{"formula": "SrAl₂O₄", "sg": "Ama2", "xc": "LDA", "remark": "doubtful: it includes the strain energy of another functional's geometry", "E_form [eV per atom]": -3.39, "experiment": "SrAl2O4 (P21): formation enthalpy = -2325 kJ/mol (298 K, Barin's thermochemical tables)"}
{"formula": "YCuOTe", "sg": "P4/nmm", "xc": "HSE06", "E_form [eV per atom]": -2.03}